Benchmark for Cs2Cu2Sb2Se5 (P-1)

Volume
- calculated, r²SCAN+rVV10: 30.17 Å³/atom
- measured: 30.42 Å³/atom (diffraction)